First-principles data

1. Ga₆Al₂AsSb₇ (space group P3m1, #156), neutral As antisite on the Al site (As_Al) (site 1 of 2), supercell of 48 atoms: HSE12s (remark: doubtful) total spin magnetic moment of the cell 0.499 μB, highest spin magnetic moment among all atomic sites 0.046 μB
2. Ag₂GeS₃ (space group Cmc2₁, #36), B on the Ge site (B_Ge), 1 in every 6 substituted: HSE06 calculated largest energy gap near the Fermi level 1.584 eV, calculated electronic gap between occupied and empty levels 0.000 eV [experiment: undoped Ag2GeS3 (Cmc21): band gap = 1.98 eV (optical absorption edge)]
3. Fe7Ga3 (space group C2/m), (110) surface, 10.5 Å film: PBEsol density of electronic states g(E) within roughly 0.2 eV on either side of the Fermi level 0.754 states/eV per atom, highest spin magnetic moment among all atomic sites 2.709 μB
4. Nb₃Bi (space group Pm-3n, #223): BEEF-vdW density of electronic states g(E) within roughly 0.4 eV on either side of the Fermi level 0.689 states/eV per atom
5. MgHgSi2As4 (space group I-4), Te substituting for As, 1 in 20: r2SCAN energy of substitution 1.16 eV
6. Ac₂SiBr₂ (space group P-3m1, #164): r2SCAN+D3(BJ) length of lattice vector a 4.620 Å, c lattice constant 9.840 Å, mass density 5.860 g/cc, avg. NN distance rNN 3.192 Å, mean spacing of neighbouring layers 9.840 Å
7. Sr₃PtGa₃Ge₂(10-10) surface (space group P-62m, #189), 18.6 Å thick: PBEsol density of electronic states g(E) within roughly 0.2 eV on either side of the Fermi level 0.520 states/eV per atom
8. AgInSe₂(100) surface (space group Pna2₁, #33), 3.7 Å thick: rMS-RPBEl (remark: doubtful: it includes the strain energy of another functional's geometry) surface formation energy 0.15 J m-2
9. ScPdAg (space group I4mm), (100) surface, 8.5 Å film: PET-OMat-S (machine-learned potential) surface formation energy 1.40 J m-2
10. SrH₂S₂ (space group P-3m1, #164), 2D sheet, 4-layer: r2SCAN+D3(BJ) IP 5.42 eV
11. La₅SnTe₄ (space group I4/m, #87): PBEsol density of electronic states g(E) within roughly 0.2 eV on either side of the Fermi level 0.571 states/eV per atom, arithmetic mean of the Voigt and Reuss shear moduli 28.43 GPa, Young's modulus (Voigt–Reuss–Hill average) 73.52 GPa, elastic modulus C11 131.8 GPa, elastic modulus C12 32.51 GPa, elastic modulus C13 11.60 GPa
12. K₂CdPbO₄ (space group P2/m, #10): B3LYP (remark: doubtful) calculated largest energy gap near the Fermi level 2.452 eV
13. PtPd₃Ga₄ (space group R3, #146), neutral Pd antisite on the Pt site (Pd_Pt), supercell of 32 atoms: optPBE-vdW density of electronic states g(E) within roughly 0.4 eV on either side of the Fermi level 0.272 states/eV per atom
14. RhPt₈ (space group I4/mmm, #139), Ag on the Pt site (Ag_Pt) (next to 11 Pt and 1 Rh), 1 in every 24 substituted: r2SCAN (remark: doubtful: the average over energy may be far from the value at the Fermi level itself, and can even change the other way) density of electronic states g(E) within roughly 0.4 eV on either side of the Fermi level 1.472 states/eV per atom
15. Ca₂Ag₂AlGa₅ (space group Amm2, #38): PET-MAD-S 1.6 (machine-learned potential) heat of formation -0.35 eV per atom
16. wurtzite ZnO, Se on the O site (Se_O), 1 in every 24 substituted: SCAN+rVV10 (remark: doubtful: it includes the strain energy of another functional's geometry) energy of substitution 3.01 eV
17. PtAu₄Ag (space group Cmc2₁, #36): EAM (force field) incompressibility 159 GPa
18. ZrPd4Zn5 (space group P4/mmm), neutral Pd vacancy (next to 5 Pd, 8 Zn and 1 Zr), 40-atom cell: HSE06 density of electronic states g(E) within roughly 0.4 eV on either side of the Fermi level 0.354 states/eV per atom
19. HfNiP (space group P-6m2), Al substituting for Ni, 1 in 12: r2SCAN+rVV10 energy of substitution 2.10 eV
20. YIn₆(100) surface (space group P4/nbm, #125), 9.8 Å thick: r2SCAN density of electronic states g(E) within roughly 0.2 eV on either side of the Fermi level 0.479 states/eV per atom
21. Mn3Al9Si (space group P63/mmc): SOGGA11 (remark: doubtful) heat of formation -0.28 eV per atom
22. Ag₂In₂Se₃S (space group Pc, #7): r2SCAN heat of formation -0.54 eV per atom
23. ScRh4Ga3 (space group Pmmm), neutral Rh vacancy (next to 6 Ga, 6 Rh and 2 Sc), 32-atom cell: r2SCAN density of electronic states g(E) within roughly 0.4 eV on either side of the Fermi level 0.321 states/eV per atom
24. BiSeI (space group P21/m), sheet, 2 layers: r2SCAN+D3(BJ) electron affinity (EA) 4.49 eV [experiment: BiSeI (Pnma): electron affinity = 4.1 eV (film, UPS ionisation energy minus the measured optical gap)]
25. Sn₆Ge₂TeSe₇ (space group I4/mmm, #139): PBEsol mean atomic volume 25.5 Å³ per atom
26. Ti₄CoZn₃(110) surface (space group P4/mmm, #123), 6.4 Å thick: PBEsol work function Φ 4.29 eV
27. In₃SbS₆ (space group P2₁/m, #11): rMS-RPBEl (remark: doubtful: it includes the strain energy of another functional's geometry) heat of formation -0.37 eV per atom
28. Mg₂Y₂Cu(110) surface (space group Ibam, #72), 11.5 Å thick: r2SCAN-L density of electronic states g(E) within roughly 0.2 eV on either side of the Fermi level 1.086 states/eV per atom
29. Ti₄C₂PSe(11-20) surface (space group P-6m2, #187), 8.0 Å thick: HSE06 (remark: doubtful: it includes the strain energy of another functional's geometry) surface formation energy 2.18 J m-2
30. PdPt2Sb2 (space group R-3m): HSE06 calculated VBM–CBM gap 0.00 eV
31. IrPt₄ (space group I4/m, #87): vdW-DF2 mean atomic volume 17.0 Å³ per atom
32. TaNb5B8 (space group C2): HSE06 calculated VBM–CBM gap 0.00 eV